Task: estimate the SevenNet-l3i5 (machine-learned potential) result for SiZrO4 (I-4m2) (-3.6% biaxial strain in the (001) plane) (remark: without LO-TO splitting).
Answer: top zone-centre optical mode 813 cm-1
In experiments on unstrained SiZrO4 (zircon, tetragonal, I41/amd), the highest zone-centre phonon is 1008 cm⁻¹ (Raman spectroscopy).

Q: What does PBEsol+D3 give for a two-dimensional crystal of BiInSe3 (+3% biaxial strain in its plane) (remark: doubtful)?
A: The VBM depth below vacuum is 5.90 eV.

Q: What does LDA give for Mn2AsBr (P3m1) (at 2 GPa) (remark: doubtful: it relaxed to a cell whose proportions differ from the given one's by over 8%)?
A: The cell volume per atom is 18.8 Å3/atom.

Task: estimate the PBE result for MgCuZnO3 (P3m1) (on the lattice of MgCdZnO3).
Answer: average DOS within approximately ±0.2 eV of the Fermi level 0.538 states/eV per atom, spin polarization near the Fermi level -63.98 % and maximum local spin moment 0.531 μB

Q: What does PBE give for a sheet of FeNbS4 (remark: not the ground state)?
A: The average DOS within approximately ±0.4 eV of the Fermi level is 0.608 states/eV per atom and the maximum local spin moment is 1.011 μB.

Task: estimate the PBE result for GaTaC2 (P6_3mc).
Answer: formation enthalpy 0.28 eV atom⁻¹

Q: What does PBE+U give for GdNi8Si3 (C2/c)?
A: The cell volume per atom is 12.3 Å3/atom.

Q: What does SevenNet-l3i5 (machine-learned potential) give for SrLa2TiO6 (R32)?
A: The cell volume per atom is 17.6 Å3/atom.

Task: estimate the MACE-MPA-0+D3(BJ) (machine-learned potential) result for W2S3Se (P2/m).
Answer: formation enthalpy -0.86 eV atom⁻¹

Task: estimate the PBEsol result for SrVP2 (I4/mmm).
Answer: elastic tensor component C33 153.7 GPa and elastic tensor component C44 53.21 GPa

Task: estimate the r²SCAN result for Co2PtNiGe8 (C2/m).
Answer: average DOS within approximately ±0.4 eV of the Fermi level 0.286 states/eV per atom

Task: estimate the PBE result for WZr2SnS8 (C2/m).
Answer: formation enthalpy -0.94 eV atom⁻¹

Task: estimate the MACE-MPA-0 (machine-learned potential) result for HfZr2TiO8 (I-42m) (remark: without LO-TO splitting).
Answer: top zone-centre optical mode 720 cm-1

Q: What does WC give for a two-dimensional crystal of InSe (indium monoselenide)?
A: The computed min. direct gap is 1.460 eV.

Q: What does r²SCAN give for GaAlP2 (Cm)?
A: The cell volume per atom is 20.4 Å3/atom.

Task: estimate the PBE result for VSi2C3 (P3m1).
Answer: ρ 3.640 g/cm³, nearest-neighbor distance averaged over all atoms 1.908 Å, lattice parameter a 3.119 Å, lattice parameter c 15.50 Å and avg. NN distance at the V site (4 neighbors) 1.949 Å